Computed values

LDA run on Au2KRbC4 (P-4m2) (remark: doubtful) finished: hole effective mass (harmonic mean over directions) = 0.649 m0
WC run on MgNbOsGa (F-43m) finished: computed bandgap energy = 0.35 eV
PBEsol run on In4AsP3 (Pm-3m), -1% [110] uniaxial strain finished: density of states within about 0.2 eV of the Fermi energy = 0.567 states/eV per atom, strain energy per atom = 0.471 meV/atom, stress along the uniaxial loading direction (positive for tension) = -0.775 GPa
PBEsol run on PtIr2 (P-3m1) (remark: doubtful) finished: phonon-limited in-plane resistivity ρ_ab at 300 K = 6.836 μΩ·cm
PBEsol run on CsYIn2I2Br4 (P1) finished: computed bandgap energy = 2.07 eV
r²SCAN+rVV10 run on CdSnTe2 (P3m1) finished: lowest zone-center optical phonon frequency (negative if imaginary) = 12.07 1/cm
r2SCAN run on Mo4Nb3Ta (Pmmm), -0.8% [010] uniaxial strain finished: lattice parameter a = 3.222 Å, b lattice parameter = 4.514 Å, c-axis lattice parameter = 9.143 Å, density = 10.53 g/cm^3, average nearest-neighbor distance ⟨d_NN⟩ = 2.773 Å, d_min(Mo–first shell) = 2.773 Å
r2SCAN run on ZnCo4Sc (F-43m) finished: average volume per atom = 12.9 Å³/atom
r2SCAN run on RbCdYBr5Cl (P1), -1% uniaxial strain along [001] finished: lattice parameter a = 7.128 Å, b lattice parameter = 7.159 Å, c-axis lattice parameter = 7.434 Å, density = 3.613 g/cm^3, average nearest-neighbor distance ⟨d_NN⟩ = 2.791 Å, d_min(Y–first shell) = 2.630 Å
PET-OMat-S+D3(BJ) (machine-learned potential) run on wurtzite MgSe (P6_3mc), +1.5% [1-100] uniaxial strain finished: strain energy per atom = 0.704 meV/atom, stress along the uniaxial loading direction (positive for tension) = 0.606 GPa
LAK run on C15 Cr2Nb, uniaxial strain ∥ [001]: +1.6%, transverse dimensions constant finished: density of states within about 0.2 eV of the Fermi energy = 0.928 states/eV per atom, strain energy per atom = 3.145 meV/atom, stress along the uniaxial loading direction (positive for tension) = 4.522 GPa
MACE-MPA-0 (machine-learned potential) run on Sn2Ru (I4/mcm) finished: max. Γ phonon freq. (computed cell) = 170.9 1/cm
PBEsol run on NaBC (P63/mmc), -1.5% biaxial strain in the (0001) plane finished: lowest zone-center optical phonon frequency (negative if imaginary) = 156.5 1/cm
SevenNet-l3i5 (machine-learned potential) run on Ti4MoCu3 (P4/mmm) (remark: without LO-TO splitting) finished: top zone-centre optical mode = 218 1/cm
HSE06 run on In2Al4N5P (P3m1) finished: elastic Debye temperature θ_D = 538.9 K
PBEsol run on L12 Rh3Ta (Pm-3m), -3.6% [110] uniaxial strain finished: average volume per atom = 14.0 Å³/atom [expt.: unstrained Rh3Ta (Pm-3m): volume = 14.38 Å³/atom (diffraction)]
DD-r²SCANH run on CdK2GeCl6 (R3) finished: computed bandgap energy = 4.30 eV
PBEsol run on V3NbIr4 (I4/mmm) finished: compression modulus = 294 GPa
BLYP run on Y2ZrAg3 (P-3m1), on the lattice of Y2ZrRh3 finished: density of states within about 0.2 eV of the Fermi energy = 1.077 states/eV per atom
r2SCAN run on Al3Ga2N3As2 (Imm2) finished: density = 4.629 g/cm^3, average nearest-neighbor distance ⟨d_NN⟩ = 2.033 Å, lattice parameter a = 3.480 Å, b lattice parameter = 17.32 Å, c-axis lattice parameter = 4.907 Å, mean N-site bond distance (CN = 4) = 1.995 Å
DD-PBE0 run on ZnPb4S5 (I4) finished: computed bandgap energy = 1.58 eV
PBEsol run on NiLaCa2Sr (P4/mmm) finished: formation enthalpy = -0.06 eV/atom
PBEsol run on w-BN, -1.5% [11-20] uniaxial strain finished: average volume per atom = 5.8 Å³/atom [expt.: unstrained BN (F-43m): volume = 5.91 Å³/atom (diffraction)]
r2SCAN run on ZnCu2SiSe2Te2 (C2) finished: CBM effective mass = 0.11 m0